Calculated properties

crystal  symmetry  case  method  remark  result  measured
orthorhombic Cu2TlKCl4  I222, #23  -  DFT (r2SCAN)  -  a-axis lattice constant 7.449 angstrom; b lattice parameter 7.454 angstrom; unit cell dimension c 7.630 angstrom; mass density 4.016 g cm⁻³; average nearest-neighbor distance 2.384 angstrom; closest atom–atom distance 2.123 angstrom  -
monoclinic AuBaSbSe3  P21/m, #11  phosphorus-for-antimony substitution, substitution level 1/4  DFT (r2SCAN)  -  a-axis lattice constant 8.508 angstrom; b lattice parameter 4.102 angstrom; unit cell dimension c 10.15 angstrom; average distance from the impurity site to the 5 nearest atoms 2.719 angstrom; volume change per atom -0.577 %  -
tetragonal SnCd2Se4  I-42m, #121  -  hybrid DFT (HSE06)  -  a-axis lattice constant 6.146 angstrom; unit cell dimension c 11.28 angstrom  -
triclinic copper(II) niobate  P-1, #2  -  DFT (r2SCAN)  not the ground state  a-axis lattice constant 3.850 angstrom; b lattice parameter 5.149 angstrom; unit cell dimension c 6.469 angstrom  -
Sc2CuSi3  Fmmm  Y substituting for Sc (next to 2 Cu and 10 Si), 1 in 12  DFT (r2SCAN)  -  a-axis lattice constant 7.533 angstrom; b lattice parameter 7.823 angstrom; unit cell dimension c 13.54 angstrom; average distance from the impurity site to the 12 nearest atoms 2.989 angstrom; volume change per atom 1.248 %  -
tetragonal Ni2HfSi2  I4/mmm, #139  germanium-for-silicon substitution, substitution level 1/18  DFT (r2SCAN)  -  a-axis lattice constant 3.733 angstrom; unit cell dimension c 9.622 angstrom; average distance from the impurity site to the 5 nearest atoms 2.315 angstrom; volume change per atom 0.449 %  -
hexagonal Al3Ga2Ba3  P63/mmc, #194  lanthanum-for-barium substitution (14-fold site), substitution level 1/12  DFT (r2SCAN)  -  a-axis lattice constant 5.884 angstrom; unit cell dimension c 14.77 angstrom; average distance from the impurity site to the 14 nearest atoms 3.538 angstrom; volume change per atom -1.782 %  -
orthorhombic Bi2SnBa2  Immm, #71  -  DFT (r2SCAN)  -  a-axis lattice constant 4.890 angstrom; b lattice parameter 7.568 angstrom; unit cell dimension c 10.39 angstrom; mass density 7.007 g cm⁻³; average nearest-neighbor distance 3.390 angstrom; closest atom–atom distance 3.172 angstrom  -
Sr3SiO  Pnma  Ge substituting for Si, 1 in 8  DFT (r2SCAN)  -  a-axis lattice constant 7.145 angstrom; b lattice parameter 10.09 angstrom; unit cell dimension c 7.123 angstrom; average distance from the impurity site to the 8 nearest atoms 3.377 angstrom; volume change per atom 0.050 %  -
tetragonal SnAlFe6  P4/mmm, #123  -  DFT (PBEsol)  -  a-axis lattice constant 4.046 angstrom; unit cell dimension c 5.918 angstrom  -
orthorhombic copper zinc tin sulphide  Pmn21, #31  silver-for-zinc substitution, substitution level 1/4  DFT (r2SCAN)  -  a-axis lattice constant 7.628 angstrom; b lattice parameter 6.637 angstrom; unit cell dimension c 6.339 angstrom; average distance from the impurity site to the 4 nearest atoms 2.506 angstrom; volume change per atom 1.159 %  -
triclinic Hf4S3Se3Te2  P1, #1  -  r2SCAN+D3(BJ)  -  a-axis lattice constant 3.753 angstrom; b lattice parameter 6.497 angstrom; unit cell dimension c 13.18 angstrom  -
orthorhombic NbTl3O4  Imm2, #44  cadmium-for-thallium substitution (3-fold site), substitution level 1/12  DFT (r2SCAN)  -  a-axis lattice constant 6.155 angstrom; b lattice parameter 8.369 angstrom; unit cell dimension c 6.639 angstrom; average distance from the impurity site to the 3 nearest atoms 2.287 angstrom; volume change per atom -0.216 %  -
triclinic Ta4Hf3C7  P-1, #2  scandium-for-hafnium substitution (site 2 of 2), substitution level 1/6  DFT (r2SCAN)  -  a-axis lattice constant 3.199 angstrom; b lattice parameter 5.558 angstrom; unit cell dimension c 9.596 angstrom; average distance from the impurity site to the 6 nearest atoms 2.309 angstrom; volume change per atom -0.114 %  -
hexagonal ScCsS2  P63/mmc, #194  lutetium-for-scandium substitution, substitution level 1/8  hybrid DFT (HSE06)  -  a-axis lattice constant 3.896 angstrom; unit cell dimension c 15.86 angstrom; average distance from the impurity site to the 6 nearest atoms 2.697 angstrom; volume change per atom 1.042 %  -
CuTeSeCl  P21/c  -  HSE06+D3  -  a-axis lattice constant 7.965 angstrom; b lattice parameter 4.883 angstrom; unit cell dimension c 11.86 angstrom; mass density 4.941 g cm⁻³; average nearest-neighbor distance 2.399 angstrom; angle between the a and c axes of the conventional cell 117.1 deg  a = 7.98, b = 4.764 Å (powder X-ray diffraction, on the paper's own axes)
CdZn3S2Se2  P-4m2  P substituting for S, 1 in 8  DFT (r2SCAN)  -  a-axis lattice constant 3.959 angstrom; unit cell dimension c 11.49 angstrom; average distance from the impurity site to the 4 nearest atoms 2.406 angstrom; volume change per atom -0.044 %  -
hexagonal BiInTi4N2  P-6m2, #187  -  DFT (r2SCAN)  -  a-axis lattice constant 3.211 angstrom; unit cell dimension c 13.43 angstrom  -
trigonal Si4CGe3  P3m1, #156  boron-for-carbon substitution, substitution level 1/4  DFT (r2SCAN)  -  a-axis lattice constant 3.701 angstrom; unit cell dimension c 12.49 angstrom; average nearest-neighbor distance at the doped site 2.023 angstrom; volume change per atom 0.371 %  -
monoclinic AgScSrTe3  P21/m, #11  -  DFT (r2SCAN)  -  a-axis lattice constant 8.671 angstrom; b lattice parameter 4.332 angstrom; unit cell dimension c 9.899 angstrom  -
orthorhombic WNb  Amm2, #38  -  DFT (r2SCAN)  -  a-axis lattice constant 4.561 angstrom; b lattice parameter 3.216 angstrom; unit cell dimension c 13.74 angstrom; mass density 13.68 g cm⁻³; average nearest-neighbor distance 2.754 angstrom; closest atom–atom distance 2.722 angstrom  -
Co2Pt2NiAl  C2/m  -  DFT (r2SCAN)  -  a-axis lattice constant 8.537 angstrom; b lattice parameter 3.804 angstrom; unit cell dimension c 5.248 angstrom; mass density 12.66 g cm⁻³; average nearest-neighbor distance 2.540 angstrom; angle between the a and c axes of the conventional cell 113.9 deg  -
hexagonal AlHf4C3  P63/mmc, #194  nitrogen-for-carbon substitution (site 1 of 2), 16.7% N substitution  DFT (r2SCAN)  -  a-axis lattice constant 3.269 angstrom; unit cell dimension c 24.89 angstrom; average distance from the impurity site to the 6 nearest atoms 2.318 angstrom; volume change per atom -1.173 %  -
orthorhombic calcium difluoride  Pnma, #62  erbium-for-calcium substitution, substitution level 1/8  DFT (PBEsol)  -  a-axis lattice constant 5.924 angstrom; b lattice parameter 3.582 angstrom; unit cell dimension c 6.978 angstrom; average distance from the impurity site to the 7 nearest atoms 2.377 angstrom; volume change per atom 1.230 %  -
triclinic Pd13Si2  P-1, #2  arsenic-for-silicon substitution, substitution level 1/4  DFT (r2SCAN)  -  a-axis lattice constant 5.024 angstrom; b lattice parameter 6.477 angstrom; unit cell dimension c 7.475 angstrom; average distance from the impurity site to the 7 nearest atoms 2.485 angstrom; volume change per atom 0.813 %  -
monoclinic Y5LaN6  C2/m, #12  barium-for-lanthanum substitution, substitution level 1/4  DFT (PBEsol)  -  a-axis lattice constant 6.050 angstrom; b lattice parameter 10.49 angstrom; unit cell dimension c 6.039 angstrom; average distance from the impurity site to the 6 nearest atoms 2.653 angstrom; volume change per atom 0.771 %  -
chalcopyrite copper aluminium ditelluride  -  niobium-for-copper substitution, substitution level 1/8  DFT (r2SCAN)  -  a-axis lattice constant 6.116 angstrom; unit cell dimension c 11.97 angstrom; average distance from the impurity site to the 4 nearest atoms 2.777 angstrom; volume change per atom 2.036 %  -
wolframite InTaO4  P2/c  H substituting for O (next to 1 In and 2 Ta), 12.5% H  DFT (r2SCAN)  -  a-axis lattice constant 4.916 angstrom; b lattice parameter 5.817 angstrom; unit cell dimension c 5.184 angstrom; average distance from the impurity site to the 3 nearest atoms 2.099 angstrom; volume change per atom 2.121 %  -
tetragonal ZrNiP2  P4/nmm, #129  sulfur-for-phosphorus substitution (8-fold site), substitution level 1/16  DFT (r2SCAN)  -  a-axis lattice constant 3.609 angstrom; unit cell dimension c 8.902 angstrom; average distance from the impurity site to the 8 nearest atoms 2.694 angstrom; volume change per atom 0.304 %  -
monoclinic PbRuYSi  P21/m, #11  -  DFT (r2SCAN)  -  a-axis lattice constant 4.488 angstrom; b lattice parameter 4.255 angstrom; unit cell dimension c 8.825 angstrom; mass density 8.442 g cm⁻³; average nearest-neighbor distance 2.580 angstrom; average distance from Y to its 14 nearest neighbors 3.275 angstrom  -
trigonal Zn6SSe2Te3  P3m1, #156  arsenic-for-selenium substitution (site 2 of 2), 25% As substitution  DFT (r2SCAN)  -  a-axis lattice constant 4.117 angstrom; unit cell dimension c 20.39 angstrom; average distance from the impurity site to the 4 nearest atoms 2.474 angstrom; volume change per atom -0.392 %  -
Zr2Ta2MoC5  Cm  Nb substituting for Ta (site 1 of 2), 1 in 6  DFT (r2SCAN)  -  a-axis lattice constant 5.560 angstrom; b lattice parameter 3.211 angstrom; unit cell dimension c 13.20 angstrom; average distance from the impurity site to the 6 nearest atoms 2.262 angstrom; volume change per atom 0.093 %  -